Simulation summary

rev-vdW-DF2 run on monoclinic hafnium trisulfide (HfS3) (P2_1/m) finished: atomic volume = 20 Å³ per atom
r²SCAN run on trigonal K3Tl(TeO3)2 (P-3) finished: total magnetic moment per atom = 0.0 Bohr magnetons per atom
HSE06 run on LiNbO3-type zinc metastannate finished: calculated minimum direct energy gap = 3.21 eV, calculated band-gap energy (incl. SOC) = 3.20 eV; vs lab value: band gap 3.4 eV
HSE06, with r2SCAN's spin-orbit correction run on orthorhombic Bi2O2(TeO3) (Aem2) finished: calculated band gap energy E_g of the photodiode material = 3.24 eV
r²SCAN run on monoclinic ScSe2 (C2/m) finished: mass per unit volume = 4.59 g cm⁻³, energy relative to competing phases = 58 meV/atom, E_coh per atom = 4.61 eV per atom
strained cells' levels (r2SCAN, without spin-orbit coupling) run on orthorhombic Ba3Sc(CO3)F7 (Cmcm) finished: deformation potential E_def of the valence band = 2.7 eV
HSE06 run on rhombohedral yttrium carbodiimide (Y2(CN2)3) (R-3c) finished: calculated minimum direct energy gap = 5.32 eV, calculated band-gap energy (incl. SOC) = 5.23 eV
r2SCANh run on monoclinic tristrontium tungstate (Sr3WO6) (P2_1/c) finished: calculated E_g = 4.4 eV
r²SCAN run on beta-tungsten monoboride finished: total magnetic moment per atom = 0.0 Bohr magnetons per atom
r²SCAN run on cubic Cu3V4O12 (Im-3) finished: total magnetic moment per atom = 0.1 Bohr magnetons per atom
r²SCAN run on CsGdSiS4 (P212121), (001) surface finished: ionization energy = 4.0 eV
r2SCAN, on the structure from r2SCAN+D4 run on trigonal HgP2 (P-3m1) finished: high-frequency dielectric constant calculated with r2SCAN = 18.02
r²SCAN run on Sr2GdRuO6 (P21/c), (001) surface finished: surface energy σ = 1.1 J m-2
r²SCAN run on orthorhombic Ca2BiF (Cmcm), temperature: 300 finished: largest eigenvalue of κ_lat (r2SCAN, phonon BTE, T = 300 K) = 2.09 W/mK, average lattice thermal conductivity κ_L at 300 K without isotope scattering (Boltzmann transport equation, r2SCAN) = 1.68 W/mK, 4ph scattering rate Γ_4ph normalised by the total rate for heat-carrying modes at 300 K (BTE with r2SCAN force constants) = 11.5 %, mean free path above which phonons carry half of the heat at 300 K (Boltzmann transport, r²SCAN) = 16.7 nm, BTE-calculated LTC along the a axis at 300 K using r2SCAN = 1.64 W/mK, lattice thermal conductivity along the b axis at 300 K (BTE, r2SCAN) = 1.30 W/mK
r²SCAN run on perovskite LaPdO3 finished: atomic volume = 13 Å³ per atom; vs lab value: volume 12.86 Å³/atom (diffraction)
spin-polarised G0W0@r2SCAN run on monoclinic HfV2O6 (C2/m), start: r²SCAN finished: lowest empty d level relative to the conduction band minimum (G0W0 on top of r²SCAN) = 0.00 eV